Computed values

When MgY2Zn intermetallic (space group P4/mmm) is calculated with MACE-MPA-0 (machine-learned potential) (remark: without LO-TO splitting), the top zone-centre optical mode is 201 cm^-1.
When Sr5Mg intermetallic (space group P-6m2) is calculated with MS1, the E_form is 0.06 eV atom⁻¹.
When unstrained Ta3Sn (Pm-3n) is measured, the volume is 18.36 Å³/atom (diffraction). When A15 Ta3Sn ((001) in-plane biaxial strain of -3.6%) is calculated with optB88-vdW, the volume per atom is 18.1 A^3/atom.
We ran r²SCAN on Ti3Ir2NiZn3 intermetallic (space group P-62m) and found that its basal-plane resistivity due to electron-phonon scattering at 300 K is 134.2 μΩ-cm, its phonon-limited electrical resistivity ρc at 300 K is 105.7 μΩ-cm, its λ is 0.782 and its electronic MFP λe (T = 300 K) is 2.151 nm.
We ran LDA on LiCa4Ga3N6 (space group Im-3m) and found that its elastic modulus C44 is 31.48 GPa, its ν_VRH is 0.287, its vL (polycrystal) is 5.906 km/s, its isotropic aggregate VS is 3.226 km/s and its Debye temperature from elastic wave velocities is 434.2 K.
When the lead cadmium iodide Pb2CdI6 (space group P-31m) is calculated with HSE06+D3, the computed E_gap is 3.17 eV.
When CuSn intermetallic (space group P6/mmm) is calculated with TM, the average DOS within approximately ±0.2 eV of the Fermi level is 0.388 states/eV per atom.
When the tantalum niobium vanadium nitride TaNbV2N4 (space group Pmm2) is calculated with GGA-PBEsol, the Debye temperature from elastic wave velocities is 790.6 K.
When SnSe2 (phase not stated) is measured, the band gap is 1.0 eV (single crystal, indirect). When stannic selenide (space group R-3m) is calculated with HSE06+D3(BJ) (remark: doubtful), the computed E_gap is 0.76 eV.
When Ge2Sn4Se5Te (space group P3m1) (-1.5% biaxial strain in the (11-20) plane, other dimensions held) is calculated with HSE12, the computed E_gap is 0.41 eV.
We ran GGA-PBEsol on VRu2Si (space group P4/mmm) and found that its average DOS within approximately ±0.2 eV of the Fermi level is 0.686 states/eV per atom, its mean Fermi velocity ⟨vF⟩ is 3.672 10⁵ m/s, its Hill shear modulus is 131.2 GPa, its isotropic Young's modulus in the Voigt–Reuss–Hill (VRH) scheme is 340.3 GPa, its elastic modulus C11 is 452.5 GPa and its elastic modulus C12 is 179.4 GPa.
We ran GGA-PBEsol on Nb5VIn2 intermetallic (space group I4/mmm) and found that its average DOS within approximately ±0.4 eV of the Fermi level is 0.663 states/eV per atom, its Hill shear modulus is 59.37 GPa, its isotropic Young's modulus in the Voigt–Reuss–Hill (VRH) scheme is 157.8 GPa, its maximum phonon frequency at Γ (simulation cell) is 249.4 cm^-1, its Nb3In–V3In mixing energy (P4/mmm endmembers as reference) is 33.88 meV per atom and its ν_VRH is 0.329.
When ZrSn2Se4Te2 (space group P3m1) ((0001) in-plane biaxial strain of +0.75%) is calculated with r2SCAN+D3(BJ), the εzz (z normal to the (0001) plane) is -0.658 %.
When the cadmium mercury selenide Cd2Hg3Se5 (space group R3m) is calculated with HSE06, the volume per atom is 29.3 A^3/atom.
When Y4Te3S4 (space group C2/m) (+2.4% [100]/[010] shear strain) is calculated with LDA, the E(ε) − E(0) is 1.357 meV per atom and the shear component of the stress tensor is 0.702 GPa.
We ran GGA-PBEsol on La2CdCu (space group P4/mmm) (on the lattice of La2AgCu) (remark: without LO-TO splitting) and found that its top zone-centre optical mode is 123 cm^-1.
We ran MACE-MPA-0 (machine-learned potential) on Hf4SnPN2 (space group P-6m2) and found that its K0 is 154 GPa.
We ran LDA on Pb4SSe2Te (space group P4/mmm) (remark: doubtful: it includes the strain energy of another functional's geometry) and found that its E_form is -0.45 eV atom⁻¹.
When CrRu2 intermetallic (space group I4/mmm) is calculated with r²SCAN, the E_form is 0.25 eV atom⁻¹.
We ran r2SCAN+rVV10 on Hf2SSeTe2 (space group P3m1) (remark: without LO-TO splitting) and found that its top zone-centre optical mode is 281 cm^-1.
We ran AM05 on CrMn2Ru intermetallic (space group Fm-3m) (constrained to the CrMn2Ni lattice) (remark: doubtful: a control may not isolate what it is meant to, or may not be quite as described) and found that its net spin moment is 1.00 μB/atom.
When C54 titanium disilicide (space group Fddd) is calculated with r²SCAN, the λ is 0.298 and the electronic MFP λe (T = 300 K) is 12.12 nm.
When the zirconium vanadium nickel silicide ZrVNiSi3 (space group Amm2) is calculated with MACE-MPA-0 (machine-learned potential), the Hill shear modulus is 64.33 GPa, the isotropic Young's modulus in the Voigt–Reuss–Hill (VRH) scheme is 166.1 GPa, the ν_VRH is 0.291, the vL (polycrystal) is 6.300 km/s, the isotropic aggregate VS is 3.422 km/s and the Debye temperature from elastic wave velocities is 467.6 K.
We ran r²SCAN on MgRuGa intermetallic (space group Pmmm) and found that its average DOS within approximately ±0.2 eV of the Fermi level is 0.560 states/eV per atom and its mean Fermi velocity ⟨vF⟩ is 4.783 10⁵ m/s.
We ran mTASK on Cs2Ag3H5 (space group C2/m) and found that its computed E_gap is 2.22 eV.
When CuSiSbS (space group R3m) is calculated with GGA-PBEsol (remark: doubtful), the lattice contribution to the c-axis thermal conductivity at 300 K is 12.81 W m⁻¹ K⁻¹.
When KY2NbO6 (space group R3) is calculated with r2SCAN+D3(BJ), the mean electronic dielectric constant ε∞ is 3.824, the n_avg (long-wavelength limit, mean over directions) is 1.956 and the birefringence (ne − no) is -0.053.
We ran HSE06 on PbCdSSe (space group C2/m) and found that its computed E_gap is 1.29 eV.
When the scandium indium nitride ScIn5N6 (space group P3m1) is calculated with r²SCAN, the hole conductivity effective mass (directional harmonic mean) is 0.300 m₀.
When SnPb4SeTe4 (space group C2/m) (+2% [001] uniaxial strain, lateral dimensions fixed) is calculated with GFN1-xTB (tight binding), the E(ε) − E(0) is 4.255 meV per atom and the σ (uniaxial, tension positive) is 2.399 GPa.
When BaRhAg2 intermetallic (space group R-3m) is calculated with HSE06, the computed E_gap is 0.00 eV.
When CsKLi2ZrTe4 (space group P2) is calculated with GGA-PBEsol (remark: without LO-TO splitting), the top zone-centre optical mode is 361 cm^-1.